Calculated properties

orthorhombic CuCaO2 (Cmcm)
functional: r²SCAN
remark: without LO-TO splitting
highest-frequency Γ mode without LO–TO splitting: 642 1/cm
experiment: CuCaO2 (infinite-layer, P4/mmm): highest zone-centre phonon 573 cm⁻¹ (film, 300 K, infrared reflectivity)